Simulation summary

SnSi₃Ge₄ (P-43m) / LDA / V/N: 22 Å³ per atom
Ge-IV / PET-OMAD-S (machine-learned potential) / V/N: 21 Å³ per atom [measured: Ge (Fd-3m): volume 22.63 Å³/atom (298 K, diffraction)]
AlN / GW (G0W0@PBE) / computed band gap Eg: 5.8 eV [measured: band gap 6.2 eV (adamantine, 300 K)]
Eu₃Co₇Ni₂Ga₆ (Amm2) / PBE+U / formation enthalpy: -0.2 eV atom⁻¹
Pb₂SnHgTe₄ (P4/mmm), +4.5% (110) biaxial strain, out-of-plane dimension fixed / PBEsol / computed band gap Eg: 0.0 eV
ScMg3 (Pm-3m) / PBE / crystal density: 2.134 g/cm^3 / avg. NN distance rNN: 3.189 angstrom / unit-cell edge length a: 4.510 angstrom / mean Mg-site bond distance (CN = 12): 3.189 angstrom
CoSnS₃ (R3c), AFM, alternating (0001) planes / PBE / V/N: 18 Å³ per atom
Li₂AgSb (Cmcm), under biaxial strain of +0.8% in the (001) plane / PET-MAD-S 1.6 (machine-learned potential) / frequency of the lowest Γ-point optical mode (negative values denote imaginary frequencies): 42.98 cm⁻¹
wurtzite ZnTe (P6₃mc), under biaxial strain of +0.5% in the (0001) plane / MACE-MPA-0+D3(BJ) (machine-learned potential) / strain energy per atom: 0.462 meV per atom / ⟨σ∥⟩ (tension positive): 0.510 GPa
Cs₂GeF₆ (Fm-3m) / PET-MAD-S 1.6 (machine-learned potential) / polycrystalline longitudinal sound velocity: 2.743 km s⁻¹ / vt (polycrystal): 1.517 km s⁻¹ / Debye temperature derived from elastic moduli: 185.1 K
BeCd2HgS4 (Pmm2) / WC / V/N: 22 Å³ per atom
Zn₂PI (P3m1) / PBE+D3(BJ) / V/N: 25 Å³ per atom
LiCuBr₂ (P4/mmm) / PBE (remark: without LO-TO splitting) / top zone-centre optical mode: 167 cm⁻¹
InGaAlSb₃ (Cm) / PBE / crystal density: 4.973 g/cm^3 / avg. NN distance rNN: 2.719 angstrom / unit-cell edge length a: 14.90 angstrom / b-axis lattice constant: 4.493 angstrom / unit-cell parameter c: 6.362 angstrom / angle β between the conventional lattice vectors a and c: 115.3 degrees
Al8P2N3Sb3 (P3m1) / SCAN / electronic density of states near the Fermi level (within about 0.4 eV): 0.240 states/eV per atom
FeCo₃Ge₂O₈ (C2/m) / r²SCAN / magnetization M: 0.1 μB per atom
Hg₄Zn₄S₅Se₃ (Cm) / MACE-MPA-0 (machine-learned potential) (remark: without LO-TO splitting) / top zone-centre optical mode: 285 cm⁻¹
SnHfSe₄ (Cmmm) / PBEsol / electronic density of states near the Fermi level (within about 0.2 eV): 0.219 states/eV per atom
HfTiV₂O₈ (Pm), under biaxial strain of +2.4% in the (010) plane / HSE03 / computed band gap Eg: 2.2 eV
ZrTi₃Se₈ (P-4m2) / SevenNet-l3i5 (machine-learned potential) (remark: without LO-TO splitting) / top zone-centre optical mode: 250 cm⁻¹
HAuO2 (Pnnm), at 10 GPa / SCAN / electronic density of states near the Fermi level (within about 0.2 eV): 0.374 states/eV per atom
Mg₂Hg₂Se₃Te (Pm) / MACE-MPA-0 (machine-learned potential) / V/N: 31 Å³ per atom
MgZnSn2O6 (R3) / PBE / directionally averaged hole effective mass (harmonic mean): 2.162 m0
ScGaAl₂N₄ (P3m1) / MACE-MPA-0 (machine-learned potential) / formation enthalpy: -1.2 eV atom⁻¹
beta-CoAl, at 9 GPa / r²SCAN / V/N: 11 Å³ per atom
HfGeO₄ (Cmmm) / r²SCAN / frequency of the lowest Γ-point optical mode (negative values denote imaginary frequencies): 140.9 cm⁻¹
MgPbS₂ (P4/mmm) / PET-MAD-S 1.6 (machine-learned potential) / G_VRH: 34.09 GPa / aggregate Young's modulus Y (VRH): 87.02 GPa / elastic constant C11: 107.5 GPa / elastic constant C12: 58.17 GPa / elastic constant C13: 29.18 GPa / elastic constant C33: 135.5 GPa
AuIn (P-3m1) / r²SCAN / electronic density of states near the Fermi level (within about 0.2 eV): 0.371 states/eV per atom
ScSi₃ (Pm-3m), cell parameters taken from ScGa₃ / optB86b-vdW / bulk modulus K: 65 GPa
NbReS₂Se₂ (P-6m2) / PBEsol (remark: doubtful: it includes the strain energy of another functional's geometry) / formation enthalpy: -0.7 eV atom⁻¹
Ga₂AlNP₂ (Imm2), at 10 GPa / SevenNet-0 (machine-learned potential) / frequency of the lowest Γ-point optical mode (negative values denote imaginary frequencies): 89.69 cm⁻¹
InGa₂P₂As (P3m1), at 6 GPa / PBEsol (remark: without LO-TO splitting) / top zone-centre optical mode: 380 cm⁻¹